Computed values

Y$_{4}$NiCu$_{3}$Si$_{4}$ (P$\bar{6}$m2), wavelength: 633, thickness: 10 by PBEsol -> b* 18, chroma C* 20, solar absorptance α$_{s}$ (flat surface) 43 %, light transmittance τ$_{v}$ of a layer of thickness 10 nm under daylight illumination 48 %, photon-energy span of the hyperbolic band 0.00 eV, reflectance difference between polarizations at 633 nm 17 points
CsGaTe$_{2}$ (I$\bar{4}$m2) by r2SCAN+rVV10 -> ρ 5.29 g cm⁻³, E$_{compound}$ − E$_{competing}$ phases 79 meV atom⁻¹, cohesive energy per atom 3.02 eV per atom
Li$_{5}$AgAs$_{2}$ (P$\bar{4}$m2) by HSE06 -> total magnetic moment per atom 0.0 Bohr magnetons per atom
CrSCl (I4$_{1}$md) by r2SCAN+rVV10 -> formation energy from the elements -1.0 eV per atom
K$_{2}$Al$_{2}$As$_{2}$O$_{7}$ (R$\bar{3}$m) by r2SCAN -> ρ 3.02 g cm⁻³, E$_{compound}$ − E$_{competing}$ phases 25 meV atom⁻¹, cohesive energy per atom 4.96 eV per atom
Bi$_{2}$CdHfO$_{6}$ (R3) by HSE06 -> atomic volume 15 Å³ per atom
Li$_{2}$B$_{3}$N$_{3}$Br$_{2}$ (P321), wavelength: 1064 by at 1064 nm, r2SCAN carried to HSE06's gap by Miller's rule -> highest phase-matchable effective SHG coefficient at 1064 nm 3.89 pm/V, nonlinear optical figure of merit d²/n³ for phase matching at 1064 nm 2.836 pm²/V², powder SHG coefficient at 1064 nm 3.02 pm/V, largest second-harmonic d coefficient for all-parallel polarisations at a fundamental wavelength of 1064 nm 4.38 pm/V
YbNi2Si2 (I4/mmm) by r2SCAN -> atomic volume 15 Å³ per atom
SrCu$_{2}$Sb$_{2}$ (P4/nmm) by r2SCAN -> total magnetic moment per atom 0.0 Bohr magnetons per atom
beta-SnS (Cmcm) by vdW-DF-cx -> formation energy from the elements -0.5 eV per atom [measured: SnS (Pnma): formation enthalpy -100 kJ/mol]
Cs$_{2}$TlPo$_{6}$ (I4/mmm) by r2SCAN+rVV10, from the optical spectrum -> plasma frequency ω$_{p}$ of the free electrons 6.49 eV
Li2HgI4 (Pm) by r2SCAN with spin-orbit coupling -> α$_{R}$ (CBM, r2SCAN) 0.36 eV Å, fraction of the CBM spin texture along a single axis (r2SCAN) 76 %, overall single-axis fraction of the CBM spin texture (r2SCAN) 76 %, r2SCAN VBM valley splitting 0.000 meV
CaGe2F6 (P21/c) by r2SCAN+rVV10 -> formation energy from the elements -2.9 eV per atom
Al2(HPO3)3 (P63/m) by HSE06 -> calculated minimum direct band gap 8.37 eV
Pd2AuH2 (I4/mmm) by linear response in PBEsol -> electron-phonon coupling strength 0.94
AlTaO$_{4}$ (P3$_{1}$21) by r2SCAN+rVV10 (remark: without LO-TO splitting) -> top zone-centre optical mode 1025 1/cm
Sr$_{2}$MgH$_{6}$ (P$\bar{3}$m1) by r2SCAN -> ρ 3.15 g cm⁻³, E$_{compound}$ − E$_{competing}$ phases 5 meV atom⁻¹, cohesive energy per atom 2.69 eV per atom
ThO(CO$_{3}$) (Amm2) by HSE06 -> calculated energy gap 6.2 eV
Li$_{2}$PoO$_{3}$ (C2/m) by r2SCAN -> electronic contribution to the dielectric constant 4.83, frequency of the lowest-lying optical mode -216 1/cm, wavenumber of the highest vibrational mode at the Brillouin zone center with TO–LO splitting 592 1/cm
Ca$_{2}$NF (Fd$\bar{3}$m) by r2SCAN -> ρ 3.07 g cm⁻³, E$_{compound}$ − E$_{competing}$ phases -68 meV atom⁻¹, cohesive energy per atom 4.72 eV per atom
(BrCl)$_{2}$(BrF$_{3}$) (P1), gap: HSE06 by the Bethe-Salpeter equation (on r2SCAN's bands, from HSE06's gap) -> first bright exciton energy (based on the HSE06 gap) 1.72 eV
Ca3In2N4 (Pnnm) by r2SCAN -> electronic dielectric permittivity ε$_{el}$ (r2SCAN meta-GGA) 6.67
CoMoN$_{2}$ (R3m) by r2SCAN -> ρ 7.44 g cm⁻³, E$_{compound}$ − E$_{competing}$ phases 119 meV atom⁻¹, cohesive energy per atom 5.22 eV per atom
Sr3Co(CN)3 (P63/m), temperature: 300 by r2SCAN -> 4ph scattering rate Γ$_{4ph}$ normalised by the total rate for heat-carrying modes at 300 K (BTE with r2SCAN force constants) 30 %, Λ$_{50}$ at 300 K (phonon BTE, r2SCAN) 24.2 nm